We ran DFT (r2SCAN) on SrSiB2O6 (P1) and found that its volume is 10.3 Å3/atom. We ran r2SCAN+U on Li2Co3MnO6 (C2/m) and found that its volume is 8.9 Å3/atom. When Na2Ni3O6 (Cm) is calculated with r2SCAN+U, the volume is 10.4 Å3/atom. We ran DFT (r2SCAN) on Ca2HfSe4 (I-42d) and found that its volume is 22.9 Å3/atom. When Rb2KAlF6 (Fm-3m) is calculated with DFT (r2SCAN), the volume is 16.2 Å3/atom. As measured, RbFe2F6 (Pnma) has a volume of 14.78 Å³/atom (296 K, diffraction). When RbFe2F6 (Imma) is calculated with r2SCAN+rVV10, the volume is 15.2 Å3/atom. When Mo3S7I4 (R3) is calculated with DFT (r2SCAN), the volume is 30.2 Å3/atom. We ran r2SCAN+U on TaMo2O6 (P42nm) and found that its volume is 11.8 Å3/atom. In the lab, Co2P (Pnma) shows a volume of 10.92 Å³/atom (diffraction). When orthorhombic dicobalt phosphide is calculated with r2SCAN+rVV10, the volume is 10.5 Å3/atom. We ran r2SCAN+rVV10 on C2Cl4F2 (C2/m) and found that its volume is 18.9 Å3/atom. When BaZn2Ga2 (I4/mmm) is calculated with DFT (r2SCAN), the volume is 21.9 Å3/atom. When SrPb2I6 (P-31m) is calculated with r2SCAN+rVV10, the volume is 43.4 Å3/atom. We ran r2SCAN+rVV10 on Sr3Co2O5(OH)2·2H2O (P1) and found that its volume is 10.6 Å3/atom. We ran DFT (r2SCAN) on Ra2BaPtTe2 (P-3m1) and found that its volume is 42.1 Å3/atom. We ran DFT (r2SCAN) on GdZnSn2 (P4/nmm) and found that its volume is 23.6 Å3/atom. When LuIr2Si2 (P4/nmm) is calculated with DFT (r2SCAN), the volume is 16.2 Å3/atom. We ran DFT-PBE on LiEu2CuGe2 (Imm2) and found that its volume is 22.3 Å3/atom. When Ag3Cd2Fe3S8 (Cc) is calculated with r2SCAN+rVV10, the volume is 21.7 Å3/atom. We ran r2SCAN+U on AgWF8 (P21/m) and found that its volume is 13.8 Å3/atom. We ran DFT (r2SCAN) on Sb4Si3S12 (P-43m) and found that its volume is 46.3 Å3/atom. We ran DFT (r2SCAN) on LaVO2N (P212121) and found that its volume is 11.9 Å3/atom. When CsK2Lu3O6 (C2/m) is calculated with hybrid DFT (HSE06), the volume is 16.2 Å3/atom. As measured, ZrCo3B2 (P6/mmm) has a volume of 10.39 Å³/atom (diffraction). When ZrCo3B2 (R-3m) is calculated with DFT-PBE, the volume is 10.2 Å3/atom. When LuY3O6 (R-3) is calculated with DFT (r2SCAN), the volume is 14.7 Å3/atom.